GGA-PBEsol predicts that PtCoNiAl3 in P4mm has a resistivity ρ at 300 K of 11.2 μΩ·cm. r²SCAN gives purple plague (AuAl2) in Fm-3m a resistivity ρ at 300 K of 6.0 μΩ·cm. Measurements on AuAl2 (Fm-3m) find a resistivity of 8 μΩ cm. r²SCAN gives rock-salt YS in Fm-3m a resistivity ρ at 300 K of 25.6 μΩ·cm. r²SCAN predicts that fluorite-type CuAl2 has a resistivity ρ at 300 K of 4.0 μΩ·cm. When CuAl2 (body-centered tetragonal, I4/mcm) is measured, the resistivity is 8 μΩ cm. GGA-PBEsol gives AlB2-type ZrB2 in P6/mmm a resistivity ρ at 300 K of 4.8 μΩ·cm. When it is measured, the resistivity is 9.2 μΩ cm (AlB2 type, 293 K). GGA-PBEsol predicts that Mo3Ni in Pm-3m has a resistivity ρ at 300 K of 11.4 μΩ·cm. GGA-PBEsol predicts that TaVN2 in P-6m2 has a resistivity ρ at 300 K of 24.3 μΩ·cm. r²SCAN gives LaZn5 in P6/mmm a resistivity ρ at 300 K of 30.5 μΩ·cm. GGA-PBEsol gives C15 CaNi2 in Fd-3m a resistivity ρ at 300 K of 23.4 μΩ·cm. GGA-PBEsol predicts that B2 ScRu (remark: doubtful: the k-mesh, or the interpolation on it, may be too coarse) has a resistivity ρ at 300 K of 7.9 μΩ·cm. GGA-PBEsol gives B1 ScAs a resistivity ρ at 300 K of 14.1 μΩ·cm. In the lab, it shows a resistivity of 219 μΩ cm (powder, 300 K, four-lead). r²SCAN gives NiCuAl2 in P4/mmm (constrained to the RuCuAl2 lattice) a resistivity ρ at 300 K of 8.3 μΩ·cm.